DFT results

Within HSE06, on the structure from r2SCAN, of the electrons alone, at long wavelengths, HfMoO₄ (space group P2/c) is found to have a refractive index of 2.284 and a birefringence of 0.195.
Within full matrix elements in PBEsol, on HSE06's bands, CuZn₂GaTe₄ (space group I-42m) (remark: not converged) is found to have an electron mobility from full matrix elements of 2100 cm²/(V s).
Within r2SCAN+rVV10, InGa2P3 (space group Imm2) is found to have a magnetic moment of 0.00 μB per atom.
TiSnO₄ (space group I4₁md) was studied in r2SCAN (remark: without LO-TO splitting), where its highest zone-center phonon equals 779 cm⁻¹.
Within r2SCAN, Ag5Cr2F12 (space group P-1) is found to have a volume of 14.1 Å³ per atom.
B20 RuGe (space group P213) was studied in PBEsol, where its theoretical least direct gap equals 0.26 eV. As measured, RuGe (P213) has a band gap of 0.15 eV (B20 cubic, ceramic, electrical resistivity).
Within ensemble Monte Carlo (on r2SCAN's valleys corrected by HSE06), CaHg₂Se₂S (space group Cmc2₁) is found to have a mean velocity of electrons over their first 50 nm at 100 kV/cm of 1.82 10⁷ cm/s and a drift velocity of electrons at 100 kV/cm of 0.79 10⁷ cm/s.
Within Boltzmann equation in PET-OMat, on a structure that the potential relaxed and DFT didn't, AgCoF₆ (space group P-1) (temperature: 300) (remark: without scattering by spins) is found to have a mean lattice thermal conductivity at 300 K by the Boltzmann equation in a learned potential of 2.71 W/(m K), a lattice thermal conductivity in its best direction at 300 K by the Boltzmann equation in a learned potential of 4.03 W/(m K), a lattice thermal conductivity in its worst direction at 300 K by the Boltzmann equation in a learned potential of 1.10 W/(m K), a ratio of the best direction's lattice thermal conductivity to the worst's at 300 K by the Boltzmann equation in a learned potential of 3.65, a mean lattice thermal conductivity with one isotope of each element at 300 K by the Boltzmann equation in a learned potential of 2.71 W/(m K) and a lattice thermal conductivity along a at 300 K by the Boltzmann equation in a learned potential of 3.00 W/(m K).